First-principles data

formula, symmetry, expt., theory, volume per atom [Å³/atom]
Li2Nd2Ti3O10, P21/c, -, r²SCAN, 11.3
intermetallic ThAu2Tl, "Fm-3m, no. 225", -, r²SCAN, 23.3
alpha-PbO2-type ZnF2, -, ZnF2 (P42/mnm): volume = 11.55 Å³/atom (diffraction), r²SCAN, 11.3
NaSb, Cmcm, NaSb (P21/c): volume = 29.80 Å³/atom (diffraction), r2SCAN+rVV10, 29.6
NbRu3B, Pm-3m, -, r²SCAN, 13.3
LaYPd2Si6 (lanthanum yttrium palladium silicide), "P4mm, no. 99", -, r²SCAN, 17.8
CsTaF6 (cesium tantalum fluoride), "Pa-3, no. 205", -, r²SCAN, 19.2
HgTaS2 (mercury tantalum sulfide), "Pbcm, no. 57", -, rev-vdW-DF2, 21.9